Simulation summary

At the PBEsol level, monoclinic HfVSi2O7 in C2, #5 shows a mean atomic volume of 11.5 Å³/atom.
According to r2SCAN+rVV10, hexagonal W2TiMoTe8 in P-6m2, #187 has a ΔE_f of -0.29 eV per atom.
At the ωB97X level, ilmenite-type magnesium metagermanate ((10-10) plane strained biaxially by +1.5%) shows a calculated direct band gap of 11.03 eV. When unstrained MgGeO3 (Pbca) is measured, the optical gap is 5.68 eV (polycrystal, 295 K, diffuse reflectance).
At the PET-OMat-S (machine-learned potential) level, hexagonal Li2Be2PAs in P-6m2, #187 (remark: without LO-TO splitting) shows a highest phonon wavenumber at q = 0 (without LO–TO splitting) of 650 cm⁻¹.